Simulation summary

- Hf$_{3}$Ge$_{2}$ (hafnium germanide) [P4/mbm]: SOGGA N(E) within ~0.4 eV of E$_{F}$ 0.644 states/eV per atom
- sudovikovite (PtSe$_{2}$), substitutional Si impurity at the Se site (Si$_{Se}$), 1 in 18: rev-vdW-DF2 N(E) within ~0.4 eV of E$_{F}$ 0.252 states/eV per atom
- Ta4Nb3WIr2 [Amm2]: rMS-RPBEl N(E) within ~0.4 eV of E$_{F}$ 0.621 states/eV per atom
- L10 CoPt [P4/mmm], substitutional Ir impurity at the Pt site (Ir$_{Pt}$), 25% Ir: PBEsol N(E) within ~0.4 eV of E$_{F}$ 1.290 states/eV per atom, spin polarisation near the Fermi level -29.46 %, total magnetization of the cell 8.621 μ_B, largest atomic spin magnetic moment 1.765 μ_B
- intermetallic Ca$_{2}$Pd$_{2}$Ag [C2/m]: r2SCAN+D3(BJ) N(E) within ~0.4 eV of E$_{F}$ 0.325 states/eV per atom
- Ni6Cu5Al [Immm]: PBEsol N(E) within ~0.4 eV of E$_{F}$ 1.120 states/eV per atom, G$_{VRH}$ 74.82 GPa, E$_{VRH}$ 199.1 GPa, ν$_{VRH}$ 0.331, v$_{L}$ (polycrystal) 5.783 km s⁻¹, polycrystalline transverse sound velocity 2.909 km s⁻¹
- Pd$_{3}$AuBi$_{2}$Sb$_{6}$ (palladium gold bismuth antimonide) [R$\bar{3}$], neutral missing Bi atom (v$_{Bi}$), 48-atom cell: PBEsol N(E) within ~0.4 eV of E$_{F}$ 0.424 states/eV per atom
- intermetallic Ta$_{3}$Mo [P$\bar{1}$], neutral Ta-on-Mo antisite defect (Ta$_{Mo}$), 32-atom cell: HSE06 N(E) within ~0.4 eV of E$_{F}$ 0.872 states/eV per atom
- T′-CuLa$_{2}$O$_{4}$, substitutional Br impurity at the O site (Br$_{O}$) (4-fold site), 12.5% Br: optPBE-vdW N(E) within ~0.4 eV of E$_{F}$ 0.245 states/eV per atom
- Ag6ZnGa [P4/mmm]: SOGGA N(E) within ~0.4 eV of E$_{F}$ 0.295 states/eV per atom
- intermetallic HfRh$_{2}$Ga [I4/mmm]: LDA N(E) within ~0.4 eV of E$_{F}$ 0.300 states/eV per atom
- intermetallic Y$_{7}$Rh$_{3}$ [P6$_{3}$mc], substitutional Lu impurity at the Y site (Lu$_{Y}$) (site 1 of 3), 1 in 28: MS-PBEl N(E) within ~0.4 eV of E$_{F}$ 1.047 states/eV per atom
- Rh$_{2}$AgSe$_{4}$ (rhodium silver selenide) [I4$_{1}$/amd], neutral Ag-on-Rh antisite defect (Ag$_{Rh}$), 28-atom cell: SCAN+rVV10 N(E) within ~0.4 eV of E$_{F}$ 0.520 states/eV per atom
- cubic perovskite BaNbO$_{3}$, substitutional Mo impurity at the Nb site (Mo$_{Nb}$), 1 in 8: r²SCAN N(E) within ~0.4 eV of E$_{F}$ 0.223 states/eV per atom
- Co$_{20}$Al$_{3}$B$_{6}$ (cobalt aluminum boride) [Fm$\bar{3}$m]: LDA N(E) within ~0.4 eV of E$_{F}$ 1.196 states/eV per atom, spin polarisation near the Fermi level -36.98 %, largest atomic spin magnetic moment 1.051 μ_B [expt.: ordered moment = 0.6 μB (for Co, thermomagnetic measurement)]
- RuO$_{3}$ (ruthenium oxide) [P6$_{3}$22], substitutional P impurity at the O site (P$_{O}$), 1 in 18: r²SCAN N(E) within ~0.4 eV of E$_{F}$ 0.478 states/eV per atom
- MoN (molybdenum nitride) [P6$_{3}$/mmc], substitutional Rh impurity at the Mo site (Rh$_{Mo}$) (site 1 of 2), 1 in 16: r²SCAN N(E) within ~0.4 eV of E$_{F}$ 0.406 states/eV per atom
- HfS$_{2}$SnTe$_{2}$ [Imma], substitutional Sb impurity at the Te site (Sb$_{Te}$), 1 in 8: PBEsol N(E) within ~0.4 eV of E$_{F}$ 0.335 states/eV per atom
- intermetallic Hf$_{3}$Ti$_{2}$In$_{3}$ [P6$_{3}$/mcm], substitutional Mg impurity at the In site (Mg$_{In}$), 16.7% Mg: HSE06 N(E) within ~0.4 eV of E$_{F}$ 0.846 states/eV per atom
- SnSb$_{3}$ (tin antimonide) [Pmm2]: r2SCAN+SOC N(E) within ~0.4 eV of E$_{F}$ 0.411 states/eV per atom
- CaPt$_{4}$P$_{2}$ (calcium platinum phosphide) [P4$_{2}$/mnm], neutral Ca-on-Pt antisite defect (Ca$_{Pt}$), 28-atom cell: LAK N(E) within ~0.4 eV of E$_{F}$ 0.398 states/eV per atom
- Ti5Fe4Ga [P4/mmm], neutral Ga vacancy, 40-atom cell: HSE06 N(E) within ~0.4 eV of E$_{F}$ 0.256 states/eV per atom
- BaCa$_{2}$Fe$_{2}$O$_{9}$Ru [P3m1]: PBEsol N(E) within ~0.4 eV of E$_{F}$ 0.414 states/eV per atom, spin polarisation near the Fermi level 21.11 %, max. Γ phonon freq. (computed cell) 656.5 cm-1, largest atomic spin magnetic moment 2.835 μ_B
- TiPdGe [P-62m], Cd substituting for Ge (next to 6 Pd and 3 Ti), 1 in 9: HSE06 (remark: doubtful: the average over energy may be far from the value at the Fermi level itself, and can even change the other way) N(E) within ~0.4 eV of E$_{F}$ 0.432 states/eV per atom
- TiMoSe$_{4}$ (titanium molybdenum selenide) [C2/m]: HSE06+D3(BJ) N(E) within ~0.4 eV of E$_{F}$ 0.360 states/eV per atom
- Mo3ReS7Te [Pm], neutral S vacancy (site 6 of 7), 24-atom cell: r2SCAN+rVV10 N(E) within ~0.4 eV of E$_{F}$ 0.338 states/eV per atom, spin polarisation near the Fermi level 9.06 %, total magnetization of the cell 0.906 μ_B, largest atomic spin magnetic moment 0.303 μ_B
- C$_{3}$Sn$_{2}$Zr$_{5}$ [C2/m], substitutional B impurity at the C site (B$_{C}$) (site 2 of 2), 1 in 9: PBEsol N(E) within ~0.4 eV of E$_{F}$ 0.289 states/eV per atom
- intermetallic RuCo$_{4}$Ga$_{3}$ [P4/mmm]: PBEsol N(E) within ~0.4 eV of E$_{F}$ 0.885 states/eV per atom, spin polarisation near the Fermi level 1.69 %, largest atomic spin magnetic moment 0.454 μ_B
- ZrNb$_{3}$Al$_{2}$C$_{2}$ (zirconium niobium aluminum carbide) [P3m1]: r²SCAN N(E) within ~0.4 eV of E$_{F}$ 0.347 states/eV per atom
- CN$_{4}$V$_{2}$W$_{3}$ [Amm2], substitutional P impurity at the N site (P$_{N}$) (site 3 of 4), 1 in 20: HSE06 N(E) within ~0.4 eV of E$_{F}$ 0.305 states/eV per atom
- WRu$_{3}$Si$_{2}$ (tungsten ruthenium silicide) [P4/mmm], substitutional Ge impurity at the Si site (Ge$_{Si}$), 5.56% Ge: HISS (remark: doubtful: the cell isn't fully relaxed) N(E) within ~0.4 eV of E$_{F}$ 0.231 states/eV per atom
- CSi$_{6}$ [R3m]: HSE06 N(E) within ~0.4 eV of E$_{F}$ 0.029 states/eV per atom